First-principles data

Calculations on W5SiB2 (I4/mcm) with DFT (PBEsol) yield a calculated band gap of 0.00 eV. In experiments on it, the band gap is 0 eV (Mo5SiB2 type (T2), a metal, no gap).
Calculations on jalpaite (CuAg3S2) with hybrid DFT (HSE06) yield a calculated band gap of 0.98 eV. When it is measured, the band gap is 1.05 eV (room-temperature tetragonal, powder, 300 K, diffuse reflectance).
With DFT (PBEsol), we obtain for MgAgYS3 (P3m1) a calculated band gap of 1.72 eV.
Calculations on sodium indate (Fd-3m) (start: r²SCAN) with GW (G₀W₀@r2SCAN) yield a calculated band gap of 4.21 eV. As measured, NaInO2 (R-3m) has a band gap of 3.9 eV (powder).
Calculations on CuKO3 (Pm-3m) with DFT (r2SCAN) yield a calculated band gap of 0.00 eV.
With DD-RSH-CAM with spin-orbit coupling, we obtain for PbICl3 (C2/m) a calculated band gap of 3.21 eV.
With hybrid DFT (HSE06), we obtain for lithium perchlorate (Pnma) a calculated band gap of 8.42 eV.
Calculations on TiCoLiO4 (Imma) (start: r²SCAN) with GW (G₀W₀@r2SCAN) yield a calculated band gap of 2.40 eV.
Calculations on MgCu2SiTe4 (I-42m) with r2SCAN+rVV10 yield a calculated band gap of 1.02 eV.
Calculations on CuAg3Br4 (P-43m) with hybrid DFT (HSE06) yield a calculated band gap of 2.11 eV.
Calculations on K2P3 (Fmmm) with hybrid DFT (HSE06) yield a calculated band gap of 1.28 eV.
Calculations on demicheleite-(Cl) (bismuth sulfochloride) with hybrid DFT (HSE06) yield a calculated band gap of 2.51 eV. Experiment gives it a band gap of 1.89 eV (experimental value quoted from Springer Materials).
With vdW-DF-cx, we obtain for NbRhO4 (I-4m2) a calculated band gap of 0.00 eV.
With DFT (r2SCAN), we obtain for Li3AlF6 (R-3) a calculated band gap of 9.38 eV.
With hybrid DFT (HSE06), we obtain for PbP2N4 (Cm) a calculated band gap of 3.52 eV.
Calculations on ZnTl2I4 (P21) with hybrid DFT (HSE06) yield a calculated band gap of 3.70 eV.